Simulation summary

Crystal, Symmetry, System, Theory, Remark, Result, measured
tin titanium oxide (SnTi2O), "Cmmm, orthorhombic", -, DFT-HSE06, -, formation energy -1.20 eV/atom, -
intermetallic TiCr5, "C2/m, monoclinic", -2.4% (010) biaxial strain, DFT-PBEsol, -, computed band gap 0.00 eV, -
nickel antimonide (Ni3Sb), "Pm-3m, cubic", -, DFT-HSE06, -, density of states within about 0.2 eV of the Fermi level 0.636 states/eV per atom; mean Fermi velocity 4.119 10⁵ m/s, -
Rb2NaTa3O9, P-3m1, -, r²SCAN+D3(BJ)-ATM, -, volume 12.8 Å³/atom, -
copper telluride (Cu3Te2), "P-3m1, trigonal", -, r²SCAN+D4, -, volume 19.2 Å³/atom, -
intermetallic Zn3Y6Al2In, "Immm, orthorhombic", -, HSE12s, -, density of states within about 0.4 eV of the Fermi level 0.494 states/eV per atom, -
intermetallic Ca2Co3Au, "R-3m, rhombohedral", -, DFT-HSE06, -, volume 18.5 Å³/atom, -
intermetallic TaGa2Al3, "P-4m2, tetragonal", -, DFT-HSE06, -, density of states within about 0.2 eV of the Fermi level 0.371 states/eV per atom, -
Ca2Zn2SiGe, P-6m2, -, DFT (LDA), -, density of states within about 0.2 eV of the Fermi level 0.227 states/eV per atom; shear modulus (Hill average) 46.78 GPa; Young's modulus (Hill average) 111.7 GPa; elastic constant C11 166.0 GPa; elastic constant C12 37.52 GPa; elastic constant C13 33.61 GPa, -
cubic perovskite CsHgF3, "Pm-3m, cubic", -3.6% (111) biaxial strain, PET-OMat-S (machine-learned potential), -, volume 19.8 Å³/atom, unstrained CsHgF3 (Pm-3m): volume 19.09 Å³/atom (diffraction)
Li4RaSb2, R-3m, -0.5% biaxial strain in the (0001) plane, revTPSS, -, computed smallest direct gap 1.012 eV, -
Al2BP2As, "I-4m2, tetragonal", -0.8% (001) biaxial strain, DFT (LDA), -, "energy relative to the unstrained cell 1.294 meV/atom; mean in-plane stress, positive in tension -1.388 GPa", -
intermetallic TiTaMo2, "F-43m, cubic", -, DFT-PBEsol, -, bulk modulus 217 GPa, -
Ba2TiMn3As4O2, "Fmmm, orthorhombic", -, DFT-PBEsol, not the ground state, volume 18.0 Å³/atom, -
magnesium indium selenide (Mg2In2Se5), "P-3m1, trigonal", -, DFT (LDA), -, electron effective mass 0.08 m_e, -
titanium aluminum silicide (TiAlSi), "P-62m, hexagonal", with the lattice vectors of ScAlSi, DFT (LDA), -, density of states within about 0.2 eV of the Fermi level 0.881 states/eV per atom, -